Task: estimate the r²SCAN+U result for K2AgCoF6 (C2/m).
Answer: formation energy from the elements -2.38 eV/atom

Task: estimate the r2SCAN meta-GGA result for Nb2Sc5C5 (No. 12).
Answer: formation energy from the elements -0.59 eV/atom

Q: What does r2SCAN meta-GGA give for Co2MnSc3 (No. 123)?
A: The formation energy from the elements is -0.22 eV/atom.

Q: What does r²SCAN0 give for V6BaO11 (No. 194)?
A: The formation energy from the elements is -3.08 eV/atom.

Task: estimate the r2SCAN meta-GGA result for Cu3AsO6 (No. 15).
Answer: formation energy from the elements -0.86 eV/atom

Task: estimate the r²SCAN+rVV10 result for Ca4BiSe2 (Cmcm).
Answer: formation energy from the elements -1.66 eV/atom

Q: What does r2SCAN meta-GGA give for Cs2AcPu3O12 (P-1)?
A: The formation energy from the elements is -2.76 eV/atom.

Q: What does r2SCAN meta-GGA give for Yb2Ra3O5Te (No. 123)?
A: The formation energy from the elements is -2.91 eV/atom.

Task: estimate the r2SCAN meta-GGA result for Pu3TlO9 (No. 65).
Answer: formation energy from the elements -2.46 eV/atom

Task: estimate the r²SCAN+U result for Mn2FrF6 (No. 74).
Answer: formation energy from the elements -2.96 eV/atom

Q: What does r²SCAN0 give for half-Heusler SnCoTi?
A: The formation energy from the elements is -0.26 eV/atom.

Q: What does rev-vdW-DF2 give for CdSb-type ZnSb?
A: The formation energy from the elements is -0.02 eV/atom.
When ZnSb (Pbca) is measured, the formation enthalpy is -3.5 kcal/mol (298 K).

Task: estimate the r2SCAN meta-GGA result for Ca4C3S (No. 2).
Answer: formation energy from the elements -0.68 eV/atom

Task: estimate the r2SCAN meta-GGA result for FeMgY2 (No. 123).
Answer: formation energy from the elements 0.05 eV/atom

Task: estimate the r2SCAN meta-GGA result for CuZr2Si (No. 11).
Answer: formation energy from the elements -0.61 eV/atom

Q: What does vdW-DF3-opt2 give for OsSb2 (No. 58)?
A: The formation energy from the elements is 0.03 eV/atom.
In experiments on OsSb2 (Pnnm), the formation enthalpy is -22.2 kJ/mol (powder, high-temperature direct synthesis calorimetry).